Simulation summary

H6VO3F3 (space group R3m, #160) by PBEsol => computed bandgap energy 0.28 eV
In8CoLa2 (space group P4/mmm, #123) by PBEsol => E_f -0.39 eV per atom
ordered AlP0.4As0.2Sb0.4 (space group R3m, #160), ordered, space group R3m, 21% unlike pairs by r²SCAN => CBM effective mass 0.38 m0
GaIn5P4Sb2 (space group Pmm2, #25), under biaxial strain of -1.6% in the (010) plane by r²SCAN => largest P–ligand distance in the first coordination shell 2.571 Å, out-of-plane strain normal to (010) 1.139 %
BiIn4Ag2SbS4 (space group C222, #21) by r²SCAN => volume per atom 28.4 Å^3/atom
Zn3Mn2Zr (space group P4/mmm, #123), under biaxial strain of -3% in the (001) plane by PBEsol+DMFT => largest long-lived d-shell local moment in the paramagnetic state 3.314 μ_B, maximum instantaneous local moment of a d shell 3.481 μ_B
RuTa5 (space group C2/m, #12) by MACE-MPA-0 (machine-learned potential) (remark: without LO-TO splitting) => highest optical phonon frequency at Γ 184 1/cm
AuAgSiSSe2 (space group P2_1, #4) by PBEsol (remark: doubtful: it relaxed to a cell whose proportions differ from the given one's by over 8%) => CBM effective mass 1.05 m0
SbSe2 (space group C2/m), +1% biaxial strain in the (001) plane by PET-OMAD-S+D3(BJ) (machine-learned potential) => volume per atom 24.5 Å^3/atom
Sc3O (space group P63/mcm) by HSE12s+SOC => DOS within ~0.2 eV of E_F 0.664 states/eV per atom
reidite (ZrSiO4) (space group I4_1/a, #88), pressure: 16 GPa by MS-PBEl => computed E_g^dir 4.873 eV
SnMg2O3 (space group P2/m, #10) by r2SCAN-L => reflectance at 589 nm 22.53 %, index of refraction n for 589 nm light 2.672, extinction coefficient at 589 nm 0.560, index of refraction n for 193 nm light 1.871, extinction coefficient at 193 nm 1.231
PbSrK2Si2O7 (space group P3, #143), at the lattice parameters of K2SrPbGe2O7 by HSE06 => strong-absorption onset (α = 10 μm⁻¹) 5.154 eV, reflectance at 589 nm 6.746 %, index of refraction n for 589 nm light 1.702, extinction coefficient at 589 nm 0.000, index of refraction n for 193 nm light 1.987, extinction coefficient at 193 nm 0.649
BaSiN2 (space group I-42d, #122) by HSE12 => volume per atom 14.2 Å^3/atom [experiment: BaSiN2 (Cmce): volume = 15.09 Å³/atom (150 K, diffraction)]
Zn3Hg3Se4Te2 (space group Cm, #8), under biaxial strain of +0.8% in the (100) plane by Stillinger-Weber (force field) => volume per atom 27.4 Å^3/atom
InCr4NiSe8 (space group F-43m), +2.25% uniaxial strain along [001], other dimensions held by HSE06 => largest on-site spin moment 3.195 μ_B
Bi2CuS3F (space group P2_1/m, #11), uniaxial strain ε = -1% along [010] by PBEsol => largest S–ligand distance in the first coordination shell 2.844 Å, average lateral strain 0.252 %
Nb2Ta3CN4 (space group P3m1, #156) by SG4 => computed bandgap energy 0.00 eV
Pb3YTe4 (space group Cmmm) by r²SCAN => volume per atom 34.3 Å^3/atom
ordered NaSbTe0.5Se1.5 (space group P1, #1) by r²SCAN => computed E_g^dir 0.982 eV
MnCdS2 (space group R3m, #160) by r²SCAN (remark: not the ground state) => E_f -0.93 eV per atom
Rh3Nb (space group P6_3/mmc, #194) by PBEsol => DOS within ~0.2 eV of E_F 0.625 states/eV per atom, VRH shear modulus G 148.6 GPa, aggregate Young's modulus Y (VRH) 379.2 GPa, second-order elastic constant C11 491.2 GPa, second-order elastic constant C12 179.2 GPa, second-order elastic constant C13 164.8 GPa
Ga2AlCu4BS8 (space group C2, #5), under biaxial strain of -1% in the (001) plane by HSE06 => largest B–ligand distance in the first coordination shell 1.958 Å
Hg3STe2 (space group Imm2, #44) by PET-OMAD-S (machine-learned potential) (remark: without LO-TO splitting) => highest optical phonon frequency at Γ 245 1/cm